When BaSn2S5 (space group #56) is calculated with HSE, the unit cell dimension a is 6.693 Å, the cell parameter along the b axis is 10.688 Å and the unit cell dimension c is 11.669 Å. Measurements on it find a = 6.674, b = 10.607, c = 11.394 Å (293 K, diffraction, on the paper's own axes). When NaCl-type HoN is calculated with revPBE, the unit cell dimension a is 4.903 Å. Measurements on it find a = 4.875 Å (NaCl type). We ran r²SCAN on CaC2-type KO2 and found that its unit cell dimension a is 3.896 Å and its unit cell dimension c is 6.724 Å. Measurements on it find a = 5.704 Å (low-temperature, CaC2 type, larger face-centred tetragonal cell). When Fe2SiO4 (space group #62) is calculated with r²SCAN, the unit cell dimension a is 10.423 Å, the cell parameter along the b axis is 6.054 Å and the unit cell dimension c is 4.820 Å. In experiments on Fe2SiO4 (Pnma), a = 10.488, b = 6.098, c = 4.822 Å (neutron powder diffraction, on the paper's own axes). We ran HSEsol on galena (PbS) (space group Fm-3m) and found that its unit cell dimension a is 5.895 Å. Experimentally, it has a = 5.936 Å (galena). We ran optB86b-vdW on antifluorite K2Te and found that its unit cell dimension a is 8.112 Å. As measured, it has a = 8.168 Å (antifluorite). When A15 Mo3Al (space group #223) is calculated with r2SCAN0, the unit cell dimension a is 4.911 Å. Measurements on Mo3Al (Pm-3n) find a = 4.95 Å (A15). When TlBiTe2 (space group #166) is calculated with PBE+D3, the unit cell dimension a is 4.511 Å and the unit cell dimension c is 23.332 Å. In the lab, TlBiTe2 (R-3m) shows a = 4.527 Å (X-ray diffraction). When Pd2ZrIn (space group #225) is calculated with BEEF-vdW, the unit cell dimension a is 6.664 Å. Experimentally, it has a = 6.536 Å (polycrystal, powder XRD). When beta′-CuZn is calculated with B3LYP, the unit cell dimension a is 3.009 Å. Measurements on CuZn (Pm-3m) find a = 2.94 Å (β-brass, CsCl type, 298 K). We ran r2SCAN+D3 on orthorhombic SrH2 and found that its unit cell dimension a is 6.299 Å, its cell parameter along the b axis is 3.818 Å and its unit cell dimension c is 7.262 Å. In the lab, it shows a = 6.361, b = 3.857, c = 7.303 Å (293 K, diffraction, on the paper's own axes). We ran SCAN on zero-dimensional perovskite Cs4PbBr6 (space group #167) and found that its unit cell dimension a is 13.743 Å and its unit cell dimension c is 17.355 Å. As measured, Cs4PbBr6 (R-3c) has a = 13.73, c = 17.32 Å (diffraction). We ran BEEF-vdW on AuCd-type MoPt and found that its unit cell dimension a is 4.517 Å, its cell parameter along the b axis is 2.761 Å and its unit cell dimension c is 4.985 Å. Experimentally, MoPt (Pmma) has a = 4.475, b = 2.729, c = 4.914 Å (on the paper's own axes). We ran GGA-PBEsol on Cd4As2Br3 (space group #205) and found that its unit cell dimension a is 12.614 Å. In experiments on Cd4As2Br3 (Pa-3), a = 12.625 Å (150 K, diffraction). When LuAu2 (space group #139) is calculated with HSE, the unit cell dimension a is 3.671 Å and the unit cell dimension c is 8.948 Å. Measurements on LuAu2 (I4/mmm) find a = 3.623, c = 8.875 Å (MoSi2 type). We ran r2SCAN+D3 on Gd3Ga5O12 garnet and found that its unit cell dimension a is 12.340 Å. Experiment gives Gd3Ga5O12 (Ia-3d) a = 12.377 Å. We ran vdW-DF3-opt2 on CsLu7S11 (space group #64) and found that its unit cell dimension a is 15.133 Å, its cell parameter along the b axis is 13.291 Å and its unit cell dimension c is 18.684 Å. In experiments on it, a = 15.228, b = 13.357, c = 18.777 Å (293 K, diffraction, on the paper's own axes). When cubic Sc2O3 (space group #206) is calculated with GGA-PBEsol, the unit cell dimension a is 9.787 Å. When it is measured, a = 9.846 Å. When tetragonal AgInS2 is calculated with HSE, the unit cell dimension a is 5.914 Å and the unit cell dimension c is 11.351 Å. As measured, it has a = 5.828, c = 11.19 Å (chalcopyrite, L.T., 298 K). We ran B3LYP on α-BeCl2 (space group #72) (remark: it relaxed far from the starting structure) and found that its unit cell dimension a is 8.987 Å, its cell parameter along the b axis is 16.434 Å and its unit cell dimension c is 5.297 Å. As measured, BeCl2 (Ibam) has a = 5.285, b = 9.807, c = 5.227 Å (diffraction, on the paper's own axes). When SbTeI (space group C2/m) is calculated with GGA-PBEsol, the unit cell dimension a is 13.767 Å, the cell parameter along the b axis is 4.206 Å, the unit cell dimension c is 9.164 Å and the unit cell parameter beta is 128.96 degrees. Experimentally, SbTeI (C2/m) has a = 13.698, b = 4.229, c = 9.191 Å (monoclinic, single crystal, single-crystal XRD, on the paper's own axes). We ran revTPSS on tetragonal zircon BiVO4 (space group I41/amd) and found that its unit cell dimension a is 7.348 Å and its unit cell dimension c is 6.435 Å. As measured, BiVO4 (I41/amd) has a = 7.305, c = 6.463 Å (300 K, synchrotron powder XRD). When NdIr2 (space group #227) is calculated with LDA, the unit cell dimension a is 7.547 Å. As measured, it has a = 7.605 Å (C15 Cu2Mg type). We ran BEEF-vdW on BaSn5 (space group #191) and found that its unit cell dimension a is 5.477 Å and its unit cell dimension c is 7.304 Å. As measured, it has a = 5.368, c = 7.097 Å (hexagonal, AlB2-derived variant, 300 K, powder x-ray diffraction with Si internal standard). We ran rVV10 on Sr2ZnSn2OS6 (space group #113) and found that its unit cell dimension a is 9.753 Å and its unit cell dimension c is 6.386 Å. When it is measured, a = 9.664, c = 6.33 Å (tetragonal). When beryllonite (NaBePO4) (space group P21/c) is calculated with BLYP, the unit cell dimension a is 8.295 Å, the cell parameter along the b axis is 7.961 Å, the unit cell dimension c is 16.660 Å and the unit cell parameter beta is 119.75 degrees. When penroseite (NiSe2) is calculated with r2SCAN+rVV10, the unit cell dimension a is 5.992 Å. In experiments on NiSe2 (Pa-3), a = 5.96 Å (powder). We ran HSEsol on LaOBr (space group #129) and found that its unit cell dimension a is 4.106 Å and its unit cell dimension c is 7.395 Å. Experimentally, it has a = 4.159, c = 7.392 Å (diffraction). We ran HSEsol on A15 Mo3Ga and found that its unit cell dimension a is 4.883 Å. In experiments on Mo3Ga (Pm-3n), a = 4.943 Å (β-W type). We ran PBE0 on Na2SrGeS4 (space group #161) and found that its unit cell dimension a is 23.743 Å and its unit cell dimension c is 6.961 Å. In the lab, it shows a = 23.543, c = 6.946 Å (296 K, diffraction). When skutterudite IrAs3 is calculated with AM05, the unit cell dimension a is 8.471 Å. When it is measured, a = 8.467 Å. When Cr2SiO4 (space group #70) is calculated with GGA-PBE, the unit cell dimension a is 5.746 Å, the cell parameter along the b axis is 9.973 Å and the unit cell dimension c is 11.039 Å. Measurements on it find a = 5.7, b = 9.585, c = 11.165 Å (diffraction, on the paper's own axes).